Calculated properties

PET-OMAD-S (machine-learned potential) run on ordered Si₀.₁₂₅Ge₀.₈₇₅ (P4̄m2) finished: volume = 22.4 Å³/atom
r2SCAN run on Ag₂TiSeTe₂ (Cmc2₁) finished: volume = 29.4 Å³/atom
r2SCAN run on B₃As₂Sb (P3m1), -0.75% (101̄0) biaxial strain finished: volume = 15.0 Å³/atom
r2SCAN run on Rb₂NaLiZn₂O₄ (Cm) finished: volume = 15.1 Å³/atom
r2SCAN+SOC run on AgCu₂Al₄ (Cmmm) finished: volume = 15.2 Å³/atom
HSE06 run on InGa2AlSb2As2 (Cm), -2% uniaxial strain along [001] finished: volume = 27.0 Å³/atom
TPSS run on ordered Mo₀.₅W₁.₅Nb (P4/mmm) finished: volume = 16.4 Å³/atom
r2SCAN+SOC run on Ge₂Si (Imma) finished: volume = 21.8 Å³/atom
MS-B86bl run on YRhInAl₄ (P4/mmm) finished: volume = 19.0 Å³/atom
PBEsol run on Ti₂Ru₃Sb₂ (R3m) finished: volume = 16.5 Å³/atom
PBEsol run on ordered Li₀.₅K₁.₅S (P4̄m2) finished: volume = 28.8 Å³/atom
HSE06 run on TaPt8 (I4/mmm), +1.6% uniaxial strain along [100] finished: volume = 15.3 Å³/atom
TPSS run on CaTe (F-43m) finished: volume = 45.1 Å³/atom; vs experiment: CaTe (Fm-3m): volume 31.93 Å³/atom (diffraction)
PBEsol run on MgCdSSe (P3m1), at p = 6 GPa finished: volume = 23.2 Å³/atom
r2SCAN run on ordered GaSe₀.₇₅S₁.₂₅ (P1), +2.4% (001) biaxial strain finished: volume = 24.6 Å³/atom
MACE-MPA-0 (machine-learned potential) run on RbCeS₂ (R3̄m), under uniaxial strain of -1.2% in the [11̄00] direction finished: volume = 29.8 Å³/atom; vs experiment: unstrained RbCeS2 (R-3m): volume 29.77 Å³/atom (293 K, diffraction)
AM05 run on ordered Mg₀.₅Hg₀.₅O (R3̄m) finished: volume = 13.5 Å³/atom
optB88-vdW run on GaAlTeS (P3m1) finished: volume = 26.5 Å³/atom
r2SCAN run on CdPtNiPb (F4̄3m) finished: volume = 17.6 Å³/atom
PET-OMat-S (machine-learned potential) run on PdAuIn2 (P-3m1), -1.5% biaxial strain in the (0001) plane finished: volume = 21.8 Å³/atom
vdW-DF2 run on AcAg₂BSe₃S (P1) finished: volume = 24.8 Å³/atom
PET-OMAD-S (machine-learned potential) run on MgCu₂SnTe₄ (I4̄2m) finished: volume = 29.4 Å³/atom
PBEsol run on InO (I4/mmm) finished: volume = 18.2 Å³/atom
WC run on InRhF₆ (R3̄) finished: volume = 13.3 Å³/atom